| Compound | Space group | Case | Method | Remark | Result | lab value |
|---|---|---|---|---|---|---|
| Mo4Nb3 | R-3 | tungsten-for-niobium substitution, 1 out of 12 | DFT (r2SCAN) | - | lattice parameter along the a axis 11.99 Å; cell parameter along the c axis 5.551 Å; average distance from the dopant site to its 8 nearest neighbors 2.758 Å; ΔV/V (per-atom volumes) -0.442 % | - |
| Ge3Sb2Se3Te3 | Cm | Cu substituting for Ge (site 2 of 3), 1 in 9 | r2SCAN+rVV10 | - | lattice parameter along the a axis 7.015 Å; b lattice parameter 4.048 Å; cell parameter along the c axis 20.88 Å; average distance from the dopant site to its 3 nearest neighbors 2.406 Å; ΔV/V (per-atom volumes) -1.051 % | - |
| La2RhSi3 | P6/mmm | gallium-for-silicon substitution, 1 out of 12 | DFT (r2SCAN) | - | lattice parameter along the a axis 8.334 Å; cell parameter along the c axis 4.353 Å; average distance from the dopant site to its 3 nearest neighbors 2.448 Å; ΔV/V (per-atom volumes) 0.576 % | - |
| Ca6LaTe8 | I4/mmm | - | DFT (r2SCAN) | - | lattice parameter along the a axis 9.021 Å; cell parameter along the c axis 12.76 Å | - |
| MoTe4V | P-3m1 | - | r2SCAN+rVV10 | - | lattice parameter along the a axis 3.572 Å; cell parameter along the c axis 28.17 Å | - |
| AtBa2N2 | P-1 | - | DFT (PBEsol) | - | lattice parameter along the a axis 4.408 Å; b lattice parameter 7.330 Å; cell parameter along the c axis 8.716 Å | - |
| Ir2La6RhRu | R3 | - | DFT (r2SCAN) | - | lattice parameter along the a axis 7.224 Å; cell parameter along the c axis 19.56 Å | - |
| Fe3VZr2 | R-3m | - | DFT (PBEsol) | - | lattice parameter along the a axis 5.048 Å; cell parameter along the c axis 11.41 Å | - |
| 24R-silicon carbide | - | gallium-for-silicon substitution (site 3 of 8), dopant: Ga, 3.12% | DFT (r2SCAN) | - | lattice parameter along the a axis 3.083 Å; cell parameter along the c axis 60.63 Å; average distance from the dopant site to its 4 nearest neighbors 1.993 Å; ΔV/V (per-atom volumes) 0.600 % | - |
| LaNiPdSb2 | P4/nmm | - | DFT (r2SCAN) | - | lattice parameter along the a axis 4.607 Å; cell parameter along the c axis 10.09 Å | - |
| Ta4W3Mo | Pmmm | Hf substituting for Ta (next to 4 Mo and 4 W), 1 in 16 | DFT (r2SCAN) | - | lattice parameter along the a axis 3.234 Å; b lattice parameter 4.569 Å; cell parameter along the c axis 9.121 Å; average distance from the dopant site to its 8 nearest neighbors 2.831 Å; ΔV/V (per-atom volumes) 0.525 % | - |
| AsCu3S4 | P-43m | manganese-for-copper substitution, 1 out of 12 | DFT (r2SCAN) | - | lattice parameter along the a axis 5.291 Å; average distance from the dopant site to its 4 nearest neighbors 2.374 Å; ΔV/V (per-atom volumes) 1.829 % | - |
| CuS7SnY3 | P63 | bismuth-for-sulfur substitution (site 1 of 3), 1 out of 14 | DFT (r2SCAN) | - | lattice parameter along the a axis 9.827 Å; cell parameter along the c axis 6.522 Å; mean shortest interatomic distance from the doping site 2.693 Å; ΔV/V (per-atom volumes) 6.151 % | - |
| Hf2Ni9Y | C2/m | - | DFT (r2SCAN) | - | lattice parameter along the a axis 8.373 Å; b lattice parameter 4.834 Å; cell parameter along the c axis 8.323 Å | - |
| vacancy-ordered double perovskite rubidium hexachlorostannate | - | - | DFT (PBEsol) | - | lattice parameter along the a axis 10.09 Å | a = 10.12 Å (K2PtCl6 type (J11)) |
| Ag3Cu2La2 | C2/m | indium-for-silver substitution (11-fold site), 1 out of 12 | DFT (r2SCAN) | - | lattice parameter along the a axis 10.31 Å; b lattice parameter 4.160 Å; cell parameter along the c axis 7.100 Å; average distance from the dopant site to its 11 nearest neighbors 3.123 Å; ΔV/V (per-atom volumes) 1.299 % | - |
| AsInS3 | - | phosphorus-for-arsenic substitution in a sheet, 1 out of 4 | DFT (r2SCAN) | - | lattice parameter along the a axis 3.695 Å; b lattice parameter 6.326 Å; thickness excluding van der Waals radii 6.392 Å; average distance from the dopant site to its 3 nearest neighbors 2.191 Å; change in the in-plane area per atom -0.629 % | - |
| PS3Sr | P21/c | - | hybrid DFT (HSE06) | - | lattice parameter along the a axis 6.757 Å; b lattice parameter 7.648 Å; cell parameter along the c axis 11.45 Å; β (conventional cell) 124.3 deg | a = 6.643, b = 7.557, c = 11.397 Å (on the paper's own axes) |
| Co5Fe | R32 | nickel-for-iron substitution, 1 out of 4 | DFT (r2SCAN) | - | lattice parameter along the a axis 4.283 Å; cell parameter along the c axis 12.22 Å; average distance from the dopant site to its 12 nearest neighbors 2.456 Å; ΔV/V (per-atom volumes) -0.560 % | - |
| CdHg4Te8Zn3 | Cm | gallium-for-mercury substitution (site 1 of 4), 1 out of 12 | DFT (r2SCAN) | - | lattice parameter along the a axis 7.842 Å; b lattice parameter 4.520 Å; cell parameter along the c axis 29.71 Å; average distance from the dopant site to its 4 nearest neighbors 2.697 Å; ΔV/V (per-atom volumes) 0.000 % | - |
| MgCd2Zn3Te6 | Pm | Cl substituting for Te (site 3 of 6), 1 in 12 | DFT (r2SCAN) | - | lattice parameter along the a axis 7.775 Å; b lattice parameter 4.485 Å; cell parameter along the c axis 10.98 Å; average distance from the dopant site to its 4 nearest neighbors 2.996 Å; ΔV/V (per-atom volumes) 0.990 % | - |
| CoIrScTi | F-43m | - | DFT (PBEsol) | - | lattice parameter along the a axis 6.166 Å | - |
| strontium triarsenide | C2/m | - | DFT (r2SCAN) | - | lattice parameter along the a axis 9.653 Å; b lattice parameter 7.720 Å; cell parameter along the c axis 5.937 Å; β (conventional cell) 112.8 deg | a = 9.61 Å (quoted crystal data, on the paper's own axes) |
| monoclinic sodium hexafluoroscandate | - | chlorine-for-fluorine substitution (site 1 of 3), 1 out of 24 | hybrid DFT (HSE06) | - | lattice parameter along the a axis 5.726 Å; b lattice parameter 5.886 Å; cell parameter along the c axis 9.913 Å; average distance from the dopant site to its 3 nearest neighbors 2.541 Å; ΔV/V (per-atom volumes) 3.332 % | - |
| La2AsSe | P4/mmm | - | DFT (r2SCAN) | - | lattice parameter along the a axis 4.352 Å; cell parameter along the c axis 6.136 Å; crystallographic density D_x 6.169 g/cm^3; average nearest-neighbor distance 3.068 Å; shortest interatomic contact 3.068 Å | - |
| Ag2S3SnTeZn | P1 | phosphorus-for-tellurium substitution, 1 out of 4 | DFT (r2SCAN) | - | lattice parameter along the a axis 5.606 Å; b lattice parameter 5.603 Å; cell parameter along the c axis 7.312 Å; average distance from the dopant site to its 4 nearest neighbors 2.433 Å; ΔV/V (per-atom volumes) -2.171 % | - |
| BiIn2Sb | I-42d | - | DFT (r2SCAN) | - | lattice parameter along the a axis 6.658 Å; cell parameter along the c axis 13.30 Å; crystallographic density D_x 6.310 g/cm^3; average nearest-neighbor distance 2.866 Å; average bond length from In to its 4 closest atoms 2.883 Å | - |
| Sr3Bi2S4Te2 | R-3m | Cs substituting for Sr (site 2 of 2), 1 in 9 | r2SCAN+D3(BJ) | - | lattice parameter along the a axis 4.281 Å; cell parameter along the c axis 61.80 Å; average distance from the dopant site to its 6 nearest neighbors 3.295 Å; ΔV/V (per-atom volumes) 1.015 % | - |
| Br2CaClNa | Cmcm | - | hybrid DFT (HSE06) | - | lattice parameter along the a axis 4.175 Å; b lattice parameter 13.56 Å; cell parameter along the c axis 10.06 Å | - |
| La2FeAlO6 | C2/m | Si substituting for Al, 1 in 4 | DFT (r2SCAN) | not the ground state | lattice parameter along the a axis 9.414 Å; b lattice parameter 5.452 Å; cell parameter along the c axis 5.503 Å; average distance from the dopant site to its 6 nearest neighbors 1.802 Å; ΔV/V (per-atom volumes) -0.503 % | - |
| Cu2SeSiTe2 | Cmc21 | - | DFT (r2SCAN) | - | lattice parameter along the a axis 12.33 Å; b lattice parameter 7.024 Å; cell parameter along the c axis 6.693 Å; crystallographic density D_x 5.608 g/cm^3; average nearest-neighbor distance 2.431 Å; shortest interatomic contact 2.376 Å | - |
| Ga2In3N5 | Imm2 | - | hybrid DFT (HSE06) | - | lattice parameter along the a axis 3.371 Å; b lattice parameter 16.90 Å; cell parameter along the c axis 4.811 Å | - |